Simulation summary

compound & space group & functional & compression modulus [GPa] & measured \\
\hline
InGa3O6 & P-1 & r2SCAN meta-GGA & 165 & - \\
tetragonal Hf$_{2}$OsZn & P4/mmm & r2SCAN meta-GGA & 172 & - \\
CoNiSi4 & R-3m & r2SCAN meta-GGA & 188 & - \\
hexagonal Sc$_{2}$InO & P6$_{3}$/mmc & r2SCAN meta-GGA & 109 & - \\
Ta$_{3}$AlC$_{2}$ MAX phase & - & r2SCAN meta-GGA & 238 & - \\
hexagonal Hf$_{3}$Zr$_{3}$BeGe$_{2}$ & P$\bar{6}$2m & r2SCAN meta-GGA & 123 & - \\
triclinic ordered Hf$_{0.5}$Zr$_{0.5}$O$_{2}$ & P$\bar{1}$ & r2SCAN meta-GGA & 198 & - \\
tetragonal Mn$_{4}$Fe$_{10}$AlB$_{4}$ & P$\bar{4}$m2 & r2SCAN meta-GGA & 183 & - \\
Zr2Te & P63/mmc & r2SCAN meta-GGA & 96 & - \\
DyNi2Si2 & I4/mmm, No. 139 & r2SCAN meta-GGA & 148 & - \\
TeO3 & P321 & r2SCAN+rVV10 & 146 & - \\
rhombohedral Hf$_{3}$N$_{2}$ & R$\bar{3}$c & r2SCAN+rVV10 & 229 & - \\
orthorhombic Ta$_{3}$W & Immm & r2SCAN meta-GGA & 226 & - \\
hexagonal Ba$_{5}$Sb$_{3}$Br & P6$_{3}$/mcm & r2SCAN+rVV10 & 32 & - \\
L12 Cu3Al & Pm-3m & r2SCAN meta-GGA & 152 & - \\
tetragonal Hf$_{8}$CoSi$_{3}$ & P422 & r2SCAN meta-GGA & 141 & - \\
cubic Ti$_{3}$TaN & Pm$\bar{3}$m & r2SCAN meta-GGA & 188 & - \\
alpha-Si$_{3}$N$_{4}$ & P31c & r2SCAN meta-GGA & 240 & bulk modulus 228.5 GPa (powder, 295 K, X-ray diffraction under static compression to 48 GPa) \\
tetragonal Hf$_{6}$AgAu & P4/mmm & r2SCAN meta-GGA & 120 & - \\
cubic Hf$_{3}$TaN & Pm$\bar{3}$m & r2SCAN meta-GGA & 176 & - \\
trigonal Ti$_{9}$C$_{7}$ & P$\bar{3}$1m & r2SCAN meta-GGA & 203 & - \\
cubic TiTaRe$_{2}$ & Fm$\bar{3}$m & r2SCAN meta-GGA & 272 & - \\
orthorhombic ordered Ge$_{0.2}$Si$_{0.8}$C & Cmc2$_{1}$ & r2SCAN+rVV10 & 223 & - \\
CoN & F-43m & r2SCAN meta-GGA & 198 & - \\